Calculations on a neutral missing Sc atom (next to 3 Se and 3 Te) in a sheet of BiSc3Se2Te3S (20-atom cell, μi = μi(pure element)) with SevenNet-0 (machine-learned potential) (remark: doubtful: the cell, or its vacuum, may be too small for this result) yield an E_form of 3.46 eV.

Calculations on In4As3Sb [R3m] with DFT-PBEsol yield a lattice parameter along the a axis of 4.383 angstrom and a lattice constant c of 42.99 angstrom.

Calculations on C substituting for B in Fe2AlB2 [Cmmm] (25% C) with DFT (LDA) (remark: doubtful: the average over energy may be far from the value at the Fermi level itself, and can even change the other way) yield a DOS near EF (about ±0.4 eV) of 0.441 states/eV per atom.

Calculations on trigonal NbBiCl [P3m1] with rev-vdW-DF2 yield an average volume per atom of 23.4 A^3/atom.

With DFT-r2SCAN, we obtain for Si7Ge [P-43m] a calculated largest energy gap near the Fermi level of 0.597 eV and a calculated electronic gap between occupied and empty levels of 0.597 eV.

With r2SCAN+D3(BJ), we obtain for a nanosheet of monoclinic Mo2S3Te [Cm] (1L) (remark: doubtful) an electron affinity (EA) of 4.67 eV.

Calculations on a nanosheet of monoclinic SnPtS4 [P2/m] (1L) with PBE+D3(BJ) yield an ionisation energy of 6.09 eV.

Calculations on a (110)-oriented film of BN (ca. 8 Å thick, outermost boron exchanged for gallium) with revPBE yield an E_vac − EF of 2.72 eV.

Calculations on monoclinic HfTiSi2 [P21/m] with DFT-PBEsol yield an E_form of -0.86 eV per atom.

With DFT-PBEsol, we obtain for a neutral missing C atom (site 5 of 5) in rhombohedral TiSi4C5 [R3m] (40-atom host supercell) an average nearest-neighbor outward relaxation at the defect site of 0.055 angstrom and a largest displacement magnitude among host-lattice atoms of 0.067 angstrom.

Calculations on Ga incorporated on the Sn sublattice in cubic Sn3SiGe4 [P-43m] (1 in every 12 substituted) with DFT-PBE yield a lattice parameter along the a axis of 6.027 angstrom, an average of the 4 shortest interatomic distances from the doping site of 2.505 angstrom and a lattice volume change on a per-atom basis of -1.434 %.

Calculations on Bi incorporated on the Ge sublattice (site 1 of 2) in trigonal Si3CGe2 [P3m1] (1 in every 8 substituted) with DFT-PBE yield a DOS near EF (about ±0.4 eV) of 0.181 states/eV per atom.

Calculations on In incorporated on the Ge sublattice in tetragonal ThGeSe [I4/mmm] (1 in every 10 substituted) with DFT-r2SCAN yield a lattice parameter along the a axis of 4.073 angstrom, a lattice constant c of 17.70 angstrom, an average of the 8 shortest interatomic distances from the doping site of 3.057 angstrom and a lattice volume change on a per-atom basis of 0.934 %.

With DFT (LDA), we obtain for a nanosheet of 3R-NbSe2 (1L) an E_vac − EF of 5.78 eV. Measurements on NbSe2 (P63/mmc) find a work function of 5.9 eV.

With DFT-PBEsol, we obtain for orthorhombic SnGe2SiO8 [Pmmn] an E_form of -1.94 eV per atom.

With DFT-PBE, we obtain for monoclinic HgGaAlTe4 [C2] an average electron effective mass of 0.12 m₀.

Calculations on monoclinic Ga4TeSe2S [Cm] with r2SCAN+D3(BJ) yield a crystallographic density Dx of 4.902 g/cm³, an average nearest-neighbor distance of 2.437 angstrom, a lattice parameter along the a axis of 16.32 angstrom, a b of 3.803 angstrom, a lattice constant c of 6.551 angstrom and an angle β between the conventional lattice vectors a and c of 96.43 °.

Calculations on the hexagonal CoZn (10-10) surface [P63/mmc] (t_film = 6.8 Å) with DFT-PBE yield a net spin moment of 0.69 μB/atom.

With DFT-PBEsol, we obtain for the B19 TiPt (100) surface [Pmma] (t_film = 4.6 Å) a DOS near EF (about ±0.2 eV) of 1.549 states/eV per atom.

Calculations on the orthorhombic NiCuZn2 (110) surface [Pmmm] (t_film = 4.2 Å) with DFT-PBEsol (remark: doubtful) yield a DOS near EF (about ±0.2 eV) of 0.565 states/eV per atom.

Calculations on a nanosheet of monoclinic Bi3SbS2TeSe3 [Cm] (1L) with PBEsol+D3 (remark: doubtful) yield an ionisation energy of 5.84 eV.

Calculations on monoclinic Bi4Sb2Te9 [C2/m] with PBE+D3(BJ) yield an average volume per atom of 32.9 A^3/atom.

With DFT-PBE, we obtain for monoclinic SnSiO4 [C2] (remark: doubtful) a mh* (harmonic average over directions) of 3.125 m₀.

Calculations on a nanosheet of monoclinic Sn2S3Se [Pm] (1L) with DFT (LDA) (remark: doubtful) yield an ionisation energy of 6.42 eV.

With DFT-PBEsol, we obtain for tetragonal Ga2PN [P-4m2] a crystallographic density Dx of 4.981 g/cm³, an average nearest-neighbor distance of 2.099 angstrom, a mean separation ⟨d⟩ between phosphorus and its 4 closest neighbors of 2.283 angstrom and a mean separation ⟨d⟩ between nitrogen and its 4 closest neighbors of 2.038 angstrom.

Calculations on the (001) surface of MoAlB MAB phase [Cmcm] (4.6 Å film) with DFT-r2SCAN yield a DOS near EF (about ±0.2 eV) of 0.610 states/eV per atom.

Calculations on a sheet of InCr3O4Cl4 with DFT-r2SCAN yield a net spin moment of 0.75 μB/atom.

With DFT (LDA), we obtain for a nanosheet of tetragonal CdCl2 [P-4m2] (5-layer-thick film) an ionisation energy of 7.55 eV.

Calculations on As incorporated on the S sublattice (next to 1 Cd and 3 Zn) in trigonal CdZn2S3 [P3m1] (3.7% As substitution) with DFT-PBE (remark: doubtful: the moment doesn't fit the electron count, so bands are partly filled on this k-mesh) yield a calculated largest energy gap near the Fermi level of 1.166 eV and a calculated electronic gap between occupied and empty levels of 0.000 eV.

Calculations on the monoclinic Ge4S2SeTe (010) surface [Cm] (t_film = 9.9 Å) with DFT-PBEsol yield an ionisation energy of 4.79 eV.

Calculations on a neutral native Pt interstitial in fluorite-type PtAl2 [Fm-3m] (48-atom supercell, Al-rich conditions) with rev-vdW-DF2 (remark: doubtful: it includes the strain energy of another functional's geometry) yield an E_form of 1.54 eV.

With PW91, we obtain for the (010) surface of WMo [Cmmm] (11.1 Å film) (remark: doubtful: it includes the strain energy of another functional's geometry) a γ_surf of 2.95 J/m².